Simulation summary

Formula & Symmetry & Case & Theory & Volume per atom [Å³/atom] & experiment \\
\hline
HfN & P63/mmc & -3% biaxial strain in the (0001) plane & PET-MAD-S 1.6 (machine-learned potential) & 10.9 & unstrained HfN (Fm-3m): volume = 11.53 Å³/atom (diffraction) \\
PtSrSb & No. 187 & +1.5% isotropic strain within the (0001) plane & DFT (PBEsol) & 26.3 & - \\
Pb2SnTiO6 & P4/mmm & - & MACE-MPA-0+D3(BJ) (machine-learned potential) & 13.0 & - \\
ordered In$_{0.5}$Ga$_{0.5}$N & No. 156 & +1% isotropic strain within the (10-10) plane & optB88-vdW & 14.3 & - \\
L10 MnIr & - & +1.2% isotropic strain within the (110) plane & SevenNet-l3i5 (machine-learned potential) & 13.1 & unstrained MnIr (P4/mmm): volume = 13.53 Å³/atom (diffraction) \\
monoclinic WO$_{3}$ & No. 14 & +1% axial strain in the [100] direction & PET-OMAD-S (machine-learned potential) & 14.0 & unstrained WO3 (P21/c): volume = 13.22 Å³/atom (diffraction) \\
ordered Zr$_{0.5}$Ti$_{0.5}$Si & No. 26 & +2% axial strain in the [001] direction & DFT (r2SCAN) & 16.5 & - \\
ordered In$_{0.75}$Sc$_{0.25}$N & No. 7 & - & DFT (PBEsol) & 15.1 & - \\
EuSi6 & Cmcm & - & DFT (LDA) & 17.9 & - \\
Li$_{2}$GeO$_{3}$ & No. 36 & -1.6% isotropic strain within the (001) plane & rigid-ion Morse (force field) & 10.8 & unstrained Li2GeO3 (Cmc21): volume = 10.66 Å³/atom (diffraction) \\
ordered Cd$_{0.6}$Hg$_{0.4}$Te & No. 160 & +2% isotropic strain within the (100) plane & DFT (PBE) & 37.4 & - \\
LuLaSi$_{2}$O$_{7}$ & No. 5 & - & SevenNet-0 (machine-learned potential) & 13.7 & - \\
TiSi$_{2}$O$_{6}$ & No. 5 & - & PET-OMat-S (machine-learned potential) & 15.4 & - \\
InSc$_{2}$Y$_{3}$N$_{6}$ & No. 10 & +0.75% axial strain in the [100] direction & DFT (PBEsol) & 13.1 & - \\
SnSi$_{2}$ & No. 139 & -2.25% isotropic strain within the (110) plane & GFN1-xTB (tight binding) & 16.3 & - \\
VMoTi$_{2}$Si$_{4}$ & No. 25 & -1.5% isotropic strain within the (010) plane & PET-OMAD-S (machine-learned potential) & 13.8 & - \\
Fe2Co7Ni & P3m1 & +4.5% biaxial strain in the (0001) plane & MEAM (force field) & 11.8 & - \\
SnGe & F222 & - & GFN1-xTB (tight binding) & 20.4 & - \\
B2 TaRu & No. 221 & - & DFT (PBE) & 16.0 & volume = 16.19 Å³/atom (diffraction) \\
NbAl & Cmmm & - & DFT (r2SCAN) & 16.6 & - \\
AlB$_{7}$N$_{8}$ & No. 35 & -3% axial strain in the [001] direction & PBE+D3(BJ) & 9.2 & - \\
PdCo & No. 166 & - & DFT (PBE) & 13.4 & - \\
FeLiS$_{2}$O$_{8}$ & No. 12 & +1.5% isotropic strain within the (100) plane & SevenNet-l3i5 (machine-learned potential) & 12.5 & - \\
AlSnCoRu & No. 99 & - & DFT (PBE) & 14.4 & - \\